Simulation summary

We ran PET-OMAD-S (machine-learned potential) on the (100) surface of BaCuGaP2 (I-4m2) (7.9 Å film) and found that its surface energy is 0.7 J/m².
We ran GLLB-SC on a sheet of Ga4TeSe2S (P2/m) (1 layer) and found that its calculated smallest direct gap is 2.397 eV.
When SnAg2BaSe4 (I222) is calculated with PET-MAD-S 1.6 (machine-learned potential), the volume is 29 Å³ per atom. In the lab, it shows a volume of 27.81 Å³/atom (298 K, diffraction).
When a neutral vacancy on the Mo sublattice (site 1 of 2) in MoSiC2 (P3m1) (calculated in a cell of 32 atoms) is calculated with r2SCAN, the mean outward shift of the defect site's first shell of neighbours is 0.049 Å and the largest shift of a host atom is 0.115 Å.
When a sheet of bismuthinite (Bi2S3) (Pnma) (2 layers) is calculated with PBE+D3(BJ), the electron affinity is 4.1 eV.
We ran LAK on B-site Ga (next to 1 N) in B2NP (R3m) (sublattice concentration 1/26) (remark: doubtful: it includes the strain energy of another functional's geometry) and found that its substitution energy is 4.7 eV.
When Pt substituting for Rh in O3-NaRhO2 (R-3m) (under +0.75% of biaxial strain in the (0001) plane, 1 in 7) is calculated with PBEsol, the net spin moment of the cell is 0.999 μB and the largest spin moment on one atom is 0.440 μB.
We ran PBEsol on the (11-20) face of ZnCdSSe (P3m1) (t_film = 6.1 Å) (remark: doubtful: it includes the strain energy of another functional's geometry) and found that its surface energy is 0.3 J/m².
When vanadium-site Ti in Mo3VN4 (P-3m1) (sublattice concentration 1/4) is calculated with PBE, the density of states within about 0.4 eV of the Fermi level is 0.413 states/eV per atom.
We ran PBE on the (110) face of β-mercury sulfide (t_film = 14.6 Å) and found that its ionization energy is 5.6 eV. Measurements on HgS (phase not stated) find an ionisation energy of 5.9 eV (photoelectric threshold).
We ran PBEsol on AlFeLa2O6 (R-3) and found that its lattice constant a is 5.363 Å and its lattice constant c is 13.00 Å.
When a neutral vacancy on the Al sublattice (next to 8 Al, 2 Ta and 2 Ti) in Al9NbTaTi (Fmm2) (vs. pure elements, 36 atoms/cell) is calculated with PET-OMAD-S (machine-learned potential), the formation energy is 2.3 eV.
When antiperovskite potassium auride oxide is calculated with MACE-MPA-0 (machine-learned potential), the volume is 29 Å³ per atom. Experiment gives it a volume of 28.78 Å³/atom (diffraction).
We ran PBE+D3(BJ) on a freestanding sheet of Mo5Se7Te3 (Cm) (1 monolayer) (remark: doubtful) and found that its ionization energy is 5.4 eV.
We ran r2SCAN+rVV10 on W3Mo2N5 (Cm) and found that its density of states within about 0.4 eV of the Fermi level is 0.507 states/eV per atom.
We ran PBEsol on the (10-10) surface of Nb2CN (R-3m) (4.5 Å film) and found that its mean distance to the nearest neighbour is 2.023 Å, its distance between the film's outermost nuclei is 3.539 Å and its shortest distance between two atoms is 1.969 Å.
When the (010) surface of TiTaSiGe (Cm) (7.1 Å film) is calculated with PBE, the density of states within about 0.2 eV of the Fermi level is 0.802 states/eV per atom.
We ran PBE+D3(BJ) on Sn4S5Se3 (P3m1) and found that its lattice constant a is 3.725 Å and its lattice constant c is 23.60 Å.
We ran PBEsol on the (010) face of NbTaP2 (Pc) (t_film = 4.7 Å) and found that its work function is 4.7 eV.
When a freestanding sheet of Mo2S3Se is calculated with RPBE (remark: doubtful), the electron affinity is 4.2 eV.
We ran r2SCAN on Cd-site Ga (site 1 of 5) in Zn3Cd5S4Se4 (Cm) (dopant: Ga, 20%) and found that its lattice constant a is 26.57 Å, its lattice constant b is 4.239 Å, its lattice constant c is 6.978 Å, its mean distance from the doped site to its 4 nearest neighbours is 2.428 Å and its change in volume per atom is -1.109 %.
We ran r2SCAN on Zr-site Sn in Zr2Hf3N5 (C2/m) (sublattice concentration 1/6) and found that its lattice constant a is 5.581 Å, its lattice constant b is 3.224 Å, its lattice constant c is 13.44 Å, its mean distance from the doped site to its 6 nearest neighbours is 2.377 Å and its change in volume per atom is 1.732 %.
We ran r2SCAN+D3(BJ) on a freestanding sheet of tin(IV) fluoride (I4/mmm) (3 ML) and found that its mean distance to the nearest neighbour is 1.944 Å, its height between the outermost atoms is 11.51 Å and its mean spacing of the layers is 3.887 Å.
We ran PET-OMat-S (machine-learned potential) on Ge-site Bi (site 3 of 3) in Ge3Si3N8 (Pm) (sublattice concentration 1/6) and found that its substitution energy is 5.5 eV.
We ran PBEsol on the (11-20) face of AlInNSb (P3m1) (t_film = 5.8 Å) and found that its surface energy is 0.4 J/m².
We ran r2SCAN on a freestanding sheet of 1T-hafnium diselenide (P-3m1) (5 ML) and found that its ionization energy is 5.8 eV.
When a neutral P-on-Ga antisite in GaAlPSb (Pmm2) (32-atom cell) is calculated with PBEsol, the mean outward shift of the defect site's first shell of neighbours is 0.007 Å and the largest shift of a host atom is 0.212 Å.
We ran PBEsol on a neutral C interstitial in Ti2C (Fd-3m) (24-atom cell) and found that its largest shift of a host atom is 0.063 Å.
We ran PBEsol on In-site Sn in Al2GaInO6 (R3) (sublattice concentration 1/4) and found that its lattice constant a is 5.024 Å, its lattice constant c is 13.59 Å, its mean distance from the doped site to its 6 nearest neighbours is 2.208 Å and its change in volume per atom is 0.828 %.
We ran LDA on the (10-10) face of TaTiC2 (R-3m) (t_film = 5.4 Å) (remark: doubtful: it includes the strain energy of another functional's geometry) and found that its surface energy is 4.5 J/m².
We ran MACE-MPA-0+D3(BJ) (machine-learned potential) on the (0001) face of alpha-lithium antimonide (t_film = 4.2 Å) and found that its surface energy is 0.7 J/m².
We ran Stillinger-Weber (force field) on CdHgZn3S5 (R3m) and found that its elastic constant C44 is 25.46 GPa, its Poisson's ratio (Hill average) is 0.333, its longitudinal speed of sound in a polycrystal is 4.971 km/s, its transverse speed of sound in a polycrystal is 2.490 km/s and its elastic Debye temperature is 298.0 K.